Calculated properties

Eu2O2I [I4/mmm] by DFT (PBE) => atomic volume 23.3 Å^3/atom
monoclinic Cu2SnBr6 [C2] by r2SCAN+rVV10 => theoretical density 5.00 g/cm³, energy above the convex hull of competing phases 15 meV atom⁻¹, cohesive energy (E_coh) 2.84 eV per atom
hexagonal ErCdGa [P-62m] by r2SCAN meta-GGA (remark: 4f moments left out) => magnetic moment 0.00 μB per atom
monoclinic Fe2S3 [Cc] by r2SCAN meta-GGA => largest atom-resolved magnetic moment 3.35 μ_B, magnetisation μ_0M 0.00 T, energy of the lowest non-ferromagnetic order relative to the ferromagnetic state -555 meV per magnetic atom
ErIr2In [Fm-3m] by r2SCAN meta-GGA => ΔE_f -0.64 eV per atom
tetragonal Ti6CuZn2 [I4/mmm] by r2SCAN meta-GGA => highest Γ-point phonon frequency without LO–TO splitting 290 cm-1
Si [Pmmn] by r2SCAN meta-GGA => atomic volume 21.1 Å^3/atom; vs experimental value: Si (Fd-3m): volume 20.02 Å³/atom (300 K, diffraction)
LiMnCrCl6 [R3] by DFT (PBE) => magnetic moment 0.22 μB per atom
tetragonal Cu2Be3S5 [I-4m2] by DFT (PBE) => shear elastic modulus 41 GPa, modulus of elasticity in tension 107 GPa
monoclinic GdCBr [C2/m] by r2SCAN+rVV10 => atomic volume 22.1 Å^3/atom
orthorhombic WBeB [Pnma] by DFT (PBE) => bulk modulus 263 GPa
monoclinic Na2MnOsO6 [P2_1/c] by r2SCAN meta-GGA => largest atom-resolved magnetic moment 2.37 μ_B, magnetisation μ_0M 0.17 T, magnitude of the spin polarization at the Fermi level 52 %, energy of the lowest non-ferromagnetic order relative to the ferromagnetic state 39 meV per magnetic atom
tetragonal Na2SrSnTe4 [I-42m] by r2SCAN+rVV10 => atomic volume 35.3 Å^3/atom
ZrTiSi [P-62m] by r2SCAN meta-GGA => atomic volume 17.6 Å^3/atom
monoclinic RuVCl6 [C2] by r2SCAN+U+rVV10 => calculated electronic band gap 0.58 eV
hexagonal Sc2Be3C3 [P6_3/mmc] by DFT (PBE) => ΔE_f -0.42 eV per atom
Cu6TaVS8 [F-43m], gap: HSE06, wavelength: 589, thickness: 500 by r2SCAN with independent particles and HSE06's gap, at long wavelengths => static refractive index in the independent-particle approximation 2.56, long-wavelength birefringence in the independent-particle approximation 0.000
hexagonal K3YIr2O9 [P6_3/mmc] by r2SCAN meta-GGA => largest atom-resolved magnetic moment 0.96 μ_B, magnetisation μ_0M 0.00 T, energy of the lowest non-ferromagnetic order relative to the ferromagnetic state -196.9 meV per magnetic atom
hexagonal TiPdAl [P6_3/mmc] by r2SCAN meta-GGA => ΔE_f -0.69 eV per atom
TiVF6 [Fm-3m] by PBE0 => atomic volume 15.1 Å^3/atom
Ca2Pt2Ge [C2/c] by r2SCAN meta-GGA => magnetic moment 0.00 μB per atom
rhombohedral W10Os2C7 [R-3m] by r2SCAN meta-GGA => magnetic moment 0.00 μB per atom
double perovskite Ba2CoMoO6 by r2SCAN+U => atomic volume 13.3 Å^3/atom; vs experimental value: volume 13.22 Å³/atom (diffraction)
tetragonal Li2MoO4 [I-4] by r2SCAN meta-GGA => theoretical density 3.11 g/cm³, energy above the convex hull of competing phases 53 meV atom⁻¹, cohesive energy (E_coh) 5.15 eV per atom; vs experimental value: Li2MoO4 (R-3): density 3.03 g/cm³ (single crystal)
orthorhombic ZrMoZn [Imma] by r2SCAN meta-GGA => theoretical density 8.05 g/cm³, energy above the convex hull of competing phases 101 meV atom⁻¹, cohesive energy (E_coh) 4.42 eV per atom, electronic density of states at the Fermi level N(E_F) 0.87 per eV per atom
monoclinic RbRu2O5F [Cm] by a study of an altermagnet's splitting in HSE06 (with r2SCAN+rVV10's k-mesh correction) => mean AM spin splitting at the HSE06 level 0.107 eV
trigonal Mn2Rh3Ge [P-3m1] by r2SCAN+rVV10 => calculated electronic band gap 0.00 eV
BaCdSi [P-6m2] by DFT (PBEsol) => calculated electronic band gap 0.00 eV
orthorhombic MgCrO2 [Pmna] by r2SCAN+U => ΔE_f -2.21 eV per atom
orthorhombic WO3 [Ibam] by r2SCAN+rVV10 => ΔE_f -2.32 eV per atom; vs experimental value: WO3 (monoclinic, P21/c): formation enthalpy -842.7 kJ/mol (298 K)
YFeCo4 [P6/mmm] by r2SCAN meta-GGA => ΔE_f -0.11 eV per atom
monoclinic ordered Cs0.75Rb0.25Sn [P2_1/m] by r2SCAN meta-GGA => atomic volume 48.1 Å^3/atom